According to HSE06+D3(BJ), C2H6Br5SeTa (space group Cmc21) (at 1 GPa) has a volume of 17.9 Å³/atom. According to GGA-PBEsol, NbMoSnC (space group P-3m1) has a volume of 15.0 Å³/atom. According to MEAM (force field), Fe2Mn (space group Immm) (remark: not the ground state) has a volume of 12.0 Å³/atom. At the HSE06+D3 level, O (space group P42/mnm) (pressure: 8 GPa) shows a volume of 12.0 Å³/atom. According to HSE06 hybrid DFT, InGaSb2 (space group P3m1) has a volume of 31.9 Å³/atom. At the SevenNet-l3i5 (machine-learned potential) level, Ag3SnTe4 (space group Pmn21) shows a volume of 33.9 Å³/atom. According to GGA-PBEsol, MgCd4S3Se2 (space group C2/m) has a volume of 20.4 Å³/atom. According to GGA-PBEsol, UPdCu4 (space group F-43m) has a volume of 13.9 Å³/atom. According to GGA-PBEsol, Hf3Ga2 (space group P4/mbm) has a volume of 18.9 Å³/atom. According to MS-B86bl, Ta8Ge (space group I4/mmm) has a volume of 17.5 Å³/atom. According to GGA-PBEsol, BaIrPtO6 (space group P312) ((0001)-plane biaxial strain: +1%) (remark: doubtful) has a volume of 15.1 Å³/atom. At the r²SCAN+D3(BJ)-ATM level, C8H8N4O2 (space group P21/c) (at 1.5 GPa) shows a volume of 8.1 Å³/atom. Experiment gives C8H8N4O2 (P21/c) at ambient pressure a volume of 8.95 Å³/atom (100 K, diffraction). According to SG4, ZnTe (space group F-43m) has a volume of 27.9 Å³/atom. In experiments on it, the volume is 28.08 Å³/atom (diffraction). According to rev-vdW-DF2, Lu2In2SeS5 (space group Cm) has a volume of 25.2 Å³/atom. At the r2SCAN meta-GGA level, Fe2Co3Pt2Ni (space group Pmm2) shows a volume of 12.3 Å³/atom. According to r2SCAN meta-GGA, Nb3Co2RuSi3 (space group P3m1) has a volume of 15.7 Å³/atom. At the PET-OMat-S (machine-learned potential) level, Ga8P2As4BiSb (space group I-42m) shows a volume of 24.9 Å³/atom. According to PET-MAD-S 1.6 (machine-learned potential), Hg5BeS3Se3 (space group P3m1) has a volume of 25.8 Å³/atom. According to MS0, Sn4GeTe5 (space group I4/mmm) has a volume of 30.3 Å³/atom. According to rVV10, Sc2SeO5 (space group Aem2) has a volume of 12.7 Å³/atom. At the rev-vdW-DF2 level, α-N (space group Pa-3) (pressure: 1.5 GPa) (remark: doubtful: the pseudopotential, basis or grid may have caused an error) shows a volume of 17.0 Å³/atom. According to r2SCAN meta-GGA, Ag4Zn2SiGeSe4Te4 (space group C2) has a volume of 27.3 Å³/atom. At the r2SCAN meta-GGA level, YSc2Pd3 (space group P4/mmm) shows a volume of 19.0 Å³/atom. According to GGA-PBEsol, Mg2Fe3Al (space group R-3m) has a volume of 14.1 Å³/atom.